Computed values

| formula | space group | case | functional | remark | result | experimental value |
|---|---|---|---|---|---|---|
| Al2AsSb | P-4m2 | - | PET-OMat-S (machine-learned potential) | - | Voigt–Reuss–Hill shear modulus 32.72 GPa; modulus of elasticity (Hill average) 82.46 GPa; single-crystal elastic constant C11 107.1 GPa; single-crystal elastic constant C12 22.74 GPa; single-crystal elastic constant C13 42.12 GPa; single-crystal elastic constant C33 87.74 GPa | - |
| SnF₂Br₂ | Cmmm, no. 65 | +2.4% equibiaxial strain in (010), other strain components zero | HSE | - | calculated band gap 2.64 eV | - |
| L12 TaIr₃ | Pm3̄m, no. 221 | - | LDA | - | V/N 14.3 Å3/atom | volume = 14.67 Å³/atom (diffraction) |
| MoFeIr₂B₂ | Pmn2₁, no. 31 | under biaxial strain of -2% in the (010) plane | GGA-PBEsol | - | cell parameter a 3.269 Å; lattice constant b 6.257 Å; unit-cell edge length c 6.525 Å; density ρ 13.88 g/cm3; average distance from each atom to its closest neighbor 2.203 Å; shortest Ir–X distance (X in the first shell) 2.090 Å | - |
| Y2HfGeO7 | Cm | +1.6% uniaxial strain along [010], other dimensions held | GGA-PBEsol | - | lowest ω_opt(Γ) (< 0 if imaginary) 100.5 cm^-1; relative permittivity εr (electronic contribution, averaged over directions) 3.616; long-wavelength refractive index n∞ averaged over polarisation directions 1.901 | - |
| MgSiPAs | R3m | - | revTPSS | - | electronic DOS in a window of about ±0.2 eV centered on the Fermi energy 0.338 states/eV per atom; mean magnitude of the group velocity on the Fermi surface 3.423 10⁵ m/s | - |
| HfTaO₄ | P2₁/c, no. 14 | - | GGA-PBEsol | doubtful: it includes the strain energy of another functional's geometry | ΔEf -3.06 eV per atom | - |
| In3PSb2 | P3m1 | - | GGA-PBEsol | - | ΔEf -0.07 eV per atom | - |